First-principles data

Task: estimate the r2SCAN0 result for Lu₃Al₅O₁₂ in No. 230.
Answer: calculated E_g (direct) 7.77 eV, calculated E_g^SOC 7.73 eV, theoretical density 6.81 g/cm3 and signed distance to the hull of all other phases (positive above) -19 meV per atom
Experiment gives Lu3Al5O12 (Ia-3d) a band gap of 7.0 eV (garnet), an optical gap of 7.28 eV (8 K, host exciton peak) and a density of 6.7 g/cm³ (garnet).

Q: What does HSE06 give for SmB₆O₈[B(OH)₃](OH)₅ in No. 2 (remark: 4f levels left out)?
A: The calculated E_g (direct) is 7.82 eV.

Q: What does HSE06+D3 give for NaBrF₄ in No. 140?
A: The calculated E_g (direct) is 5.02 eV, the calculated E_g^SOC is 4.99 eV, the theoretical density is 3.50 g/cm3 and the signed distance to the hull of all other phases (positive above) is -50 meV per atom.

Task: estimate the HSE06 result for TaNb₂O₆ in No. 14.
Answer: calculated E_g (direct) 1.07 eV, calculated E_g^SOC 1.05 eV, theoretical density 7.34 g/cm3 and signed distance to the hull of all other phases (positive above) 41 meV per atom

Task: estimate the HSE06 result for double perovskite Sr₂LaBiO₆.
Answer: calculated E_g (direct) 3.93 eV

Task: estimate the HSE06 result for Aurivillius-phase PbBi₂Nb₂O₉ in No. 36.
Answer: calculated E_g (direct) 4.08 eV, theoretical density 7.97 g/cm3 and signed distance to the hull of all other phases (positive above) 5 meV per atom

Q: What does HSE06 give for Mg₃MoO₆ in No. 146?
A: The calculated E_g (direct) is 4.02 eV and the calculated E_g^SOC is 3.83 eV.

Q: What does HSE06 give for Ag₂CdGeTe₂Se₂ in No. 5?
A: The calculated E_g (direct) is 0.80 eV.

Task: estimate the HSE06 result for La₃Ga₅ZrO₁₄ in No. 150.
Answer: calculated E_g (direct) 5.64 eV and calculated E_g^SOC 5.57 eV

Task: estimate the HSE06 result for CsYP4O12 in C2/c.
Answer: calculated E_g (direct) 7.64 eV

Task: estimate the HSE06+D3 result for ottemannite Sn₂S₃.
Answer: calculated E_g (direct) 1.10 eV, calculated E_g^SOC 1.05 eV, theoretical density 4.97 g/cm3 and signed distance to the hull of all other phases (positive above) 2 meV per atom
When it is measured, the band gap is 1.14 eV (powder, optical measurement) and the density is 4.87 g/cm³ (ottemannite, synthetic).

Q: What does r²SCAN give for RbLiTiF₆ in No. 14?
A: The calculated E_g (direct) is 5.42 eV.